Calculated properties

- hexagonal Rh6B2Sn5 [#189], uniaxially strained by +1.6% along [11-20]: SevenNet-l3i5 (machine-learned potential) atomic volume 16.8 Å^3/atom [lab value: unstrained Rh6B2Sn5 (P-62m): volume = 15.92 Å³/atom (diffraction)]
- orthorhombic CoNiSi2 [#31], at the lattice parameters of PtNiSi2: LAK density of states within about 0.2 eV of the Fermi energy 0.264 states/eV per atom
- PbSnO2, sheet, +1.6% biaxial strain in its plane: PBE0@PBE ionization potential (IP) 5.62 eV
- HfTiO4 [Pmn21], +0.75% biaxial strain in the (001) plane: PBEsol first-shell Ti bond distance (max.) 2.005 angstrom, εzz (z normal to the (001) plane) -1.195 %
- cubic ordered Mg0.75Cd0.25O [#221], (111) plane strained biaxially by -0.5%: PBE CBM effective mass 0.25 mₑ
- cubic barium fluoride [#225], uniaxially strained by +1.6% along [111]: PBEsol0 theoretical band gap 9.24 eV [lab value: unstrained BaF2 (cubic fluorite, Fm-3m): band gap = 11.0 eV]
- orthorhombic MgPb2Se2Te [#44]: PBEsol atomic volume 27.7 Å^3/atom
- Ga3AsSb2 [Imm2], +1% uniaxial strain along [010]: PBE atomic volume 28.0 Å^3/atom
- ZnSiN2 [R3m]: SevenNet-0 (machine-learned potential) bulk modulus B0 177 GPa
- SrAl4 [I4/mmm], +3% biaxial strain in the (110) plane, other dimensions held: PET-MAD-S 1.6 (machine-learned potential) E_strain 15.63 meV/atom, average in-plane stress (tensile positive) 3.541 GPa
- orthorhombic NaCd [#59], uniaxially strained by +2.4% along [100], zero transverse strain: WC density of states within about 0.2 eV of the Fermi energy 0.402 states/eV per atom, E_strain 2.004 meV/atom, σ_uniaxial (tensile > 0) 1.024 GPa
- Ga4Se3S [R3m], -0.8% biaxial strain in the (0001) plane: PBE+D3(BJ) atomic volume 23.4 Å^3/atom
- tetragonal SrSnPb2 [#123], at p = 1.5 GPa: PET-MAD-S 1.6 (machine-learned potential) atomic volume 29.6 Å^3/atom
- tetragonal MgLa4HgSe8 [#82]: PBE+D3(BJ) theoretical band gap 0.77 eV
- cubic Cs2NaBiI6 [#225]: r2SCAN theoretical band gap 2.55 eV
- Ga8Te3Se3S2 [P3m1]: PBE+D3(BJ) atomic volume 25.7 Å^3/atom